Calculated properties

Formula	Symmetry	Case	Theory	Remark	Result	experiment
LaPd2In	P63/mmc	-	DFT (PBEsol)	-	lattice parameter along the a axis 4.625 Å; c-axis length 9.214 Å	a = 4.649, c = 9.362 Å (powder X-ray diffraction)
C (carbon)	Fd-3m	Si_C center, 1/54 substitution	DFT (PBE)	-	substitution energy E_sub 4.3 eV	-
CoAl (cobalt aluminide)	P4/mmm	Ge_Al center, biaxial ε∥ = -0.5% on (001), doping level 1/16	DFT (PBE)	-	maximum spin magnetic moment on a single atom 0.074 Bohr magnetons	-
Ta2Se	P4/nmm	-	LDA+SOC	-	DOS near EF (about ±0.2 eV) 0.619 states/eV per atom	-
Cd2ZnS2Se	Imm2	(100) surface, 8.1 Å film	PET-OMat-S+D3(BJ) (machine-learned potential)	-	surface energy σ 0.5 J m⁻²	-
C1 N1 Ti1 Zr1	P4/mmm	Pb_Ti center, 1/8 substitution	DFT (PBEsol)	-	DOS near EF (about ±0.4 eV) 0.324 states/eV per atom	-
indium aluminum gallium sulfide In3AlGa2S6	-	freestanding sheet	DFT (PBEsol)	-	mean nearest-neighbour (NN) spacing 2.413 Å; geometric thickness (center to center of the outermost atoms) 4.929 Å; lattice parameter along the a axis 6.393 Å; mean Ga–neighbor distance (4 nearest neighbors) 2.442 Å; mean Al–neighbor distance (4 nearest neighbors) 2.410 Å	-
C1 Ge4 Si2 Sn3	Cm	-	DFT (PBEsol)	-	DOS near EF (about ±0.4 eV) 0.091 states/eV per atom	-
zirconium titanium nitride ZrTi3N4	C2/m	-	DFT (PBEsol)	-	volume 10 Å³/atom	-
gallium aluminum sulfide GaAlS3	R3c	-	DFT (PBEsol)	-	average electron effective mass 0.18 m₀	-
Ti-Nb-Ru compound TiNbRu2	P4/mmm	(110) facet, 6.5-Å-thick slab	DFT (PBE)	-	DOS near EF (about ±0.2 eV) 0.767 states/eV per atom	-
Ge2BiSb3Te8	Cm	sheet, 2 layers	DFT (PBEsol)	doubtful	workfunction 4.3 eV	-
WMoSe4	P-6m2	neutral Se vacancy (next to 3 Mo), under -1.2% of biaxial strain in the (0001) plane, 24-atom cell	PBE+D3(BJ)	-	average outward breathing displacement of the defect's nearest neighbours -0.048 Å; displacement d_max of the most displaced host atom 0.060 Å	-
Sb2Se3 (antimony selenide)	Pnma	freestanding sheet, 1 ML	HSE06@PBE	-	electron affinity (EA) 4.1 eV	Sb2Se3 (Pnma): electron affinity 4.15 eV
In2GaAlAsP3	Cm	-	PET-OMAD-S (machine-learned potential)	-	polycrystalline shear modulus in the Voigt-Reuss-Hill approximation 33.31 GPa; aggregate Young's modulus Y (VRH) 86.02 GPa; ΔE_mix vs. Cm In2GaAlAs4 and Cm In2GaAlP4 1.568 meV per atom; ν (Hill average) 0.291; empirical Vickers hardness estimate 5.030 GPa; vL (polycrystal) 5.072 km/s	-
niobium vanadium oxide NbVO5	P1	neutral native vanadium interstitial, supercell size: 28 atoms	revPBE	-	net μ_spin per cell 5 Bohr magnetons; maximum spin magnetic moment on a single atom 1.245 Bohr magnetons	-
Ge1 O4 Si1	Cmmm	-	PBE+D3(BJ)	doubtful: it includes the strain energy of another functional's geometry	ΔHf -2.2 eV per atom	-
ullmannite-type PdSbS	-	(001) facet, 6.3-Å-thick slab	DFT (PBE)	-	mean nearest-neighbour (NN) spacing 2.474 Å; film thickness measured between the outermost atomic centers 4.608 Å; minimum interatomic distance 2.468 Å	-
Y-Pt-Ga compound YPtGa3	I-4m2	neutral Vac_Pt center, supercell size: 25 atoms	DFT (PBE)	-	DOS near EF (about ±0.4 eV) 0.394 states/eV per atom	-
Au4PbSiP4	Amm2	-	DFT-LDA	-	volume 20 Å³/atom	-
magnesium zinc oxide MgZn2O3	P3m1	Ga_Zn center (site 1 of 2), 1/8 substitution	r2SCAN meta-GGA	-	substitution energy E_sub 0.3 eV	-
Br1 Ca2 Cl3	P-6m2	-	revPBE+D3(BJ)	-	calculated minimum vertical band gap 4.403 eV	-
BaPbSSe	R3m	(11-20) surface, 4.5 Å film	DFT (PBE)	-	IP 4.3 eV	-
InAlO3	R3c	(11-20) surface, 10.3 Å film	DFT-LDA	doubtful: it includes the strain energy of another functional's geometry	surface energy σ 1.7 J m⁻²	-